{"compound": "GeS", "space_group": "R3m", "expt.": "GeS (Pnma): volume = 20.48 Å³/atom (diffraction)", "method": "LDA", "average volume per atom [A^3/atom]": 19}
{"compound": "NbNO", "space_group": "I4₁md", "system": "(110) surface, 8.4 Å film", "expt.": "NbNO (P21/c): band gap = 2.1 eV (film)", "method": "PBEsol", "theoretical Eg (direct) [eV]": 1.709}
{"compound": "LaTiSi₂", "space_group": "Pmn2₁", "system": "(100) surface, 9.3 Å film", "method": "PBEsol", "mean distance to the closest neighbouring atom [angstrom]": 2.589, "separation of the film's two opposite outermost atomic planes [angstrom]": 7.950, "smallest interatomic separation [angstrom]": 2.380}
{"compound": "Ta₂Nb₂CN₃", "space_group": "P3m1", "system": "N_C× center, 32-atom cell, from the pure elements", "method": "PET-OMAD-S (machine-learned potential)", "defect formation energy [eV]": -1.3}
{"compound": "In₂AlAs₃", "space_group": "Imm2", "method": "PBE+D3(BJ)", "remark": "doubtful: it includes the strain energy of another functional's geometry", "formation enthalpy [eV/atom]": -0.2}
{"compound": "YScInN₃", "space_group": "I4mm", "system": "Si_N center (next to 4 In, 1 Sc and 1 Y), 1 in 15", "method": "r2SCAN", "net magnetic moment of the simulation cell (spin only) [μB]": 1, "maximum atom-resolved spin moment [μB]": 0.275}
{"compound": "VSnH", "space_group": "P-6m2", "method": "PBEsol", "cell length a [angstrom]": 3.241, "c lattice constant [angstrom]": 4.070, "crystal density [g/cm3]": 7.655, "mean distance to the closest neighbouring atom [angstrom]": 2.169, "smallest interatomic separation [angstrom]": 1.871}
{"compound": "BiSbTe3", "space_group": "P21/m", "system": "sheet, 1 layer", "method": "HSEsol", "theoretical Eg (direct) [eV]": 1.374}